Simulation summary

formula	symmetry	system	functional	remark	result	observed
ClCuPV	Fmm2, orthorhombic	-	PBE+D3(BJ)	not the ground state	average volume per atom 14.9 A^3/atom	-
Al₂InO₆Sc	I4̄2m, tetragonal	-	MACE-MPA-0 (machine-learned potential)	-	lowest zone-centre optic mode frequency (negative when imaginary) -291.8 cm-1	-
Co3PtSi4	R3	-	PET-OMat-S (machine-learned potential)	-	lowest zone-centre optic mode frequency (negative when imaginary) 99.44 cm-1	-
tetragonal SiS2	I-42d	-4.5% uniaxial strain along [100]	DFT (PBEsol)	-	ΔE vs. the undeformed cell 4.316 meV/atom; tension-positive uniaxial stress -1.388 GPa	-
GaAlAsSb	R3m	on the lattice of GaAlPSb	DFT (PBE)	-	mean nearest-neighbour distance 2.493 Å; ⟨dNN⟩ (As site, 4-fold coordination) 2.483 Å	-
K2SnCl6	P21/c	-	DFT (r2SCAN)	-	relative energy E_rel (reference: Fm3̄m structure) -7.90 meV/atom	-
nickel(II) telluride (NiTe)	-	nanosheet	DFT (PBE)	doubtful	vacuum work function 4.47 eV	-
Ba₂O₆SnTi	Fm3̄m, cubic	-	DFT (PBEsol)	-	calculated minimum direct energy gap 3.193 eV	-
AlGa₃Li₄O₈	P1, triclinic	-	DFT (r2SCAN)	-	length of lattice vector a 4.979 Å; cell parameter along the b axis 5.368 Å; lattice parameter c 6.332 Å; ρ 3.845 g/cm^3; mean nearest-neighbour distance 1.853 Å; minimum first-shell coordination distance d_min of Al 1.766 Å	-
Al₃GaN₄	Cm, monoclinic	(001) plane strained biaxially by -1.2%	PET-OMat-S+D3(BJ) (machine-learned potential)	-	average volume per atom 10.5 A^3/atom	-
Cd2Zn3S4Se	R3m	-	WC	-	average volume per atom 21.9 A^3/atom	-
Cl₃SbSr₃	Pm3̄m, cubic	-	DFT (PBEsol)	without LO-TO splitting	ω_max(Γ) 185 cm-1	-
Ba2OCl2	Cmmm	on the lattice of Ba2OBr2	DFT (PBE)	-	mean nearest-neighbour distance 2.977 Å; ⟨dNN⟩ (Cl site, 12-fold coordination) 3.631 Å	-
perovskite barium zirconium sulfide	Pnma, orthorhombic	under biaxial strain of +3% in the (010) plane, other dimensions fixed	DFT (PBEsol)	-	calculated band gap 0.98 eV	unstrained BaZrS3 (Pnma): band gap 1.94 eV (powder)
As₂Ga₅Sb₃	R3m, rhombohedral	uniaxially strained by -3% along [0001]	DFT (PBE)	-	average transverse strain 0.633 %	-
Ge₄Pb₂SiSn	Amm2, orthorhombic	(010) plane strained biaxially by -0.75%	DFT (PBE)	doubtful: the average over energy may be far from the value at the Fermi level itself, and can even change the other way	near-Fermi-level density of states (DOS, window half-width ≈ 0.2 eV) 0.117 states/eV per atom	-
BiSbSeTe₂	-	nanosheet	r²SCAN+D3(BJ)-ATM	doubtful	ionization energy 5.75 eV	-
B₄GaN₃P₂	R3m, rhombohedral	(0001) plane strained biaxially by +3%	DFT (PBEsol)	-	lattice strain perpendicular to the (0001) planes -0.777 %	-
AlAsB₂P₂	P3m1, trigonal	uniaxially strained by -1.2% along [0001]	GW (G0W0@PBE)	-	calculated band gap 1.42 eV	-
O₆Pb₂SnTi	P4/mmm, tetragonal	-	hybrid DFT (HSE06)	-	calculated band gap 3.09 eV	-
BaFe2Se4	P6322	-	DFT (PBEsol)	-	ρ 4.725 g/cm^3; mean nearest-neighbour distance 2.453 Å; length of lattice vector a 6.302 Å; lattice parameter c 11.54 Å; ⟨dNN⟩ (Se site, 2-fold coordination) 2.292 Å	-
ReSSe	P6̄m2, hexagonal	-	optB88-vdW	-	near-Fermi-level density of states (DOS, window half-width ≈ 0.2 eV) 1.030 states/eV per atom; modulus of rigidity (Hill average) 9.55 GPa; aggregate Young's modulus Y (VRH) 26.48 GPa; C11 52.26 GPa; C12 43.96 GPa; C13 25.32 GPa	-
CsKY2Cd2N4	I-42m	-0.8% biaxial strain in the (001) plane	DFT (PBEsol)	doubtful: the gap is so narrow that the bands may be inverted	me* 0.24 mₑ	-
N₂NbTa	P6̄m2, hexagonal	-	PET-OMat-S (machine-learned potential)	-	enthalpy of formation -1.17 eV per atom	-